C10H10N4 (P21212): calculated and measured properties

### Volume
| source | value | notes |
|---|---|---|
| experiment | 9.58 Å³/atom | 300 K, diffraction |
| r²SCAN+rVV10 | 8.72 Å³/atom | calculated |